Simulation summary

crystal & symmetry & system & method & result & observed \\
\hline
trigonal Ru$_3$PtNi$_3$Ge$_4$ & P3m1, #156 & Vac$_\text{Ge}^{0}$ center (8-fold site), cell size N$_{atoms}$ = 33 & BEEF-vdW & DOS within ~0.4 eV of E$_F$ 0.796 states/eV per atom & - \\
tetragonal Pb$_2$SSe(110) & I4$_1$/amd, #141 & 8.5 Å thin film & DFT-HSE06 & calculated electronic band gap 1.82 eV & bulk PbS0.5Se0.5 (alloy, Fm-3m): band gap = 0.33 eV (300 K) \\
Ta$_2$VC$_2$ & - & (11$\bar{2}$0) surface slab, film thickness ~9 Å, plane indexed on the ordered lattice, Hf replacing the outermost Ta atoms & SCAN+rVV10 & calculated electronic band gap 0.00 eV & - \\
monoclinic VNi$_2$Ge & P2$_1$/m, #11 & - & DFT-r2SCAN & mean atomic volume 12.0 Å^3/atom & - \\